DFT results

WC gives TiTaGaC (P3̄m1) (fixed HfTaGaC cell) a calculated band gap of 0.00 eV.
PBEsol gives NiPdTi₂ (Pm) a calculated band gap of 0.00 eV.
LDA gives ZrS2 (P63mc) (+0.5% biaxial strain in the (0001) plane) a calculated band gap of 1.01 eV. When unstrained ZrS2 (1T, P-3m1) is measured, the band gap is 1.68 eV.
DD-r2SCANH gives Mg2LaTaO6 (R-3) a calculated band gap of 6.83 eV.
PBEsol predicts that Ag₃PO₄ (P4̄3m) has a calculated band gap of 0.00 eV.
HSE06 gives BaZrO₃ (I4/mcm) a calculated band gap of 4.73 eV. Measurements on BaZrO3 (perovskite, Pm-3m) find a band gap of 5.0 eV (powder, optical spectroscopy).
HSE03 gives La2Hf2O5Se2 (I4/mmm) (-0.75% biaxial strain in the (001) plane) a calculated band gap of 2.52 eV.
r2SCAN predicts that Fe6SiGe (P4/mmm) (spins alternating (100) planes) has a calculated band gap of 0.00 eV.
HISS predicts that HfNbS4 (P-3m1) (+0.8% uniaxial strain along [1-100]) has a calculated band gap of 0.00 eV.
PBE0 gives BaCu2S2 (I4/mmm) (+0.75% uniaxial strain along [110]) a calculated band gap of 1.62 eV. As measured, unstrained BaCu2S2 (phase not stated) has a band gap of 2.3 eV.
rev-vdW-DF2 predicts that Co₃Si (Pm3̄m) has a calculated band gap of 0.00 eV. As measured, Co3Si (phase not stated) has a band gap of 0 eV (metallic, no gap).
r2SCAN predicts that Mg₂Pb₅Se₂Te₅ (R3m) has a calculated band gap of 0.26 eV.
HSEsol predicts that Al₆Te₂Se₃S (P3m1) has a calculated band gap of 1.56 eV.
MVS predicts that CdTe (P42/mnm) has a calculated band gap of 2.43 eV. As measured, CdTe (phase not stated) has a band gap of 1.5 eV (rounded value).
PBEsol predicts that MgMn₅Se₆ (P6̄2m) has a calculated band gap of 0.00 eV.
PBEsol predicts that HfMnPd₆ (P4/mmm) has a calculated band gap of 0.00 eV.
HSE06 predicts that Au₃Cu₃Ga₂ (Pmmm) (remark: doubtful: it relaxed to a cell whose proportions differ from the given one's by over 8%) has a calculated band gap of 0.00 eV.
HSE06 gives Y₃AlN (Pm3̄m) a calculated band gap of 0.00 eV.
PBE0 predicts that BClBrI (P21/m) (-0.5% biaxial strain in the (010) plane) has a calculated band gap of 5.25 eV.
r2SCAN+rVV10 gives Hf₃Mo₂Se₉Te (P3m1) a calculated band gap of 0.00 eV.
HSE12s gives GeSi₇C₂ (Imm2) ([010], [001] shear strain component = +0.75%) a calculated band gap of 0.00 eV.
HSEsol gives FeIn₄ (Im3̄m) a calculated band gap of 0.00 eV.
DD-r2SCANH predicts that RbNa₂ReO₄ (I4̄) has a calculated band gap of 4.64 eV.
HSE06 predicts that MgCdHg₄S₆ (Cm) has a calculated band gap of 1.38 eV.